bismuth bromide (C2/m, no. 12) was studied in GGA-PBE, where its net spin moment equals 0.00 Bohr magnetons per atom. Li6Rh2Sn intermetallic (P6/mmm, no. 191) was studied in r²SCAN, where its ΔEf equals -0.25 eV/atom. Within r²SCAN, cobalt monoboride (Cmcm, no. 63) is found to have a rigidity modulus of 164 GPa and a Young's modulus E of 420 GPa. Within r²SCAN, MnPdHg8 (Pm) is found to have a ΔEf of -0.08 eV/atom. MoNICl2 (P-1, no. 2) (gap: HSE06, wavelength: 589, thickness: 500) was studied in r2SCAN+D4 with independent particles and HSE06's gap, at long wavelengths, where its zero-frequency IPA refractive index n(0) equals 2.62 and its zero-frequency birefringence at the independent-particle level equals 0.442. Within r2SCAN+U+rVV10, vanadium tetrafluoride (I41md, no. 109) is found to have a density of 3.52 g/cm^3 and an energy relative to competing phases of 16 meV per atom. In the lab, VF4 (hexagonal) shows a density of 3150 kg/m³. Within GGA-PBE, LiIr (P-6m2) is found to have a rigidity modulus of 63 GPa and a Young's modulus E of 165 GPa. Within r²SCAN, GdAgTl6 intermetallic (Fm-3m, no. 225) is found to have a max. atomic moment of 7.24 Bohr magnetons, a spontaneous magnetization of 0.00 T, an absolute spin polarisation at the Fermi level of 0.0 % and a ferromagnetic stabilization energy relative to the lowest competing magnetic order of -24 meV per magnetic atom. Within r2SCAN+rVV10, Sr2Fe2O5 (strontium iron oxide) (I4/mmm, no. 139) is found to have a calculated direct band gap of 1.12 eV. In experiments on Sr2Fe2O5 (Ima2), the band gap is 2.0 eV (film, optical transmission edge). Li2YBiI6 (lithium yttrium bismuth iodide) (P21/m, no. 11) was studied in r2SCAN+D4, where its average volume per atom equals 36.7 Å3/atom. Within GGA-PBE, BaMnCrF7 (Imma) is found to have a ΔEf of -2.94 eV/atom. Rb2CuF4 (rubidium copper fluoride) (Cmce, no. 64) was studied in GGA-PBE, where its density equals 4.01 g/cm^3, its energy relative to competing phases equals -23 meV per atom and its crystal binding energy relative to isolated atoms equals 3.65 eV/atom. Ce2Ru5Ge4 (cerium ruthenium germanide) (Fmmm, no. 69) was studied in r²SCAN, where its ΔEf equals -0.51 eV/atom. HeSiO2 (P3121, no. 152) was studied in PBE0, where its average volume per atom equals 10.4 Å3/atom. Within r²SCAN, CaPbV2O6 (calcium lead vanadium oxide) (I4mm, no. 107) is found to have a ΔEf of -2.53 eV/atom. Within r²SCAN, Li2YScO4 (lithium yttrium scandium oxide) (P4122, no. 91) is found to have a density of 3.87 g/cm^3, an energy relative to competing phases of 33 meV per atom and a crystal binding energy relative to isolated atoms of 6.01 eV/atom. Sc2Si2B (Cmmm) was studied in r²SCAN, where its average volume per atom equals 16.2 Å3/atom. Within r2SCAN+rVV10, LiCaN (Pnma) is found to have an average volume per atom of 12.1 Å3/atom. CsFeO2 (cesium iron oxide) (Ima2, no. 46) was studied in r2SCANh, where its calculated direct band gap equals 4.38 eV and its density equals 4.98 g/cm^3. Within r²SCAN, potassium hydride (Fm-3m, no. 225) is found to have a high-frequency dielectric constant ε∞ (r2SCAN) of 2.59. KNbS2 (P-6m2) was studied in r²SCAN, where its calculated energy gap equals 0.97 eV. Within r2SCANh, Sr2TaO3N (P42/m, no. 84) is found to have a ΔEf of -2.80 eV/atom. nickel orthosilicate (Fd-3m, no. 227) was studied in r2SCAN+U, where its average volume per atom equals 9.3 Å3/atom. Experiment gives it a volume of 9.30 Å³/atom (293 K, diffraction). Within r2SCAN+D4, HSBr (P21, no. 4) is found to have a density of 3.01 g/cm^3 and an energy relative to competing phases of 132 meV per atom.